Computed values

- huntite-type YAB: rVV10 theoretical direct band gap 5.41 eV [measured: optical gap 7.5 eV (ultraviolet transmission cutoff)]
- CrF2 (P21/c): DFT (LDA) heat of formation -2.18 eV atom⁻¹ [measured: formation enthalpy -757 kJ/mol, or -2.62 eV/atom (298 K)]
- O3-LCO: r²SCAN0 stiffness matrix element C33 266 GPa, stiffness matrix element C44 73.1 GPa, stiffness matrix element C66 170 GPa
- tetragonal Sc2Co (No. 140): r²SCAN+D3 length of lattice vector a 6.277 angstrom, c 5.582 angstrom [measured: a = 6.377, c = 5.618 Å (diffraction)]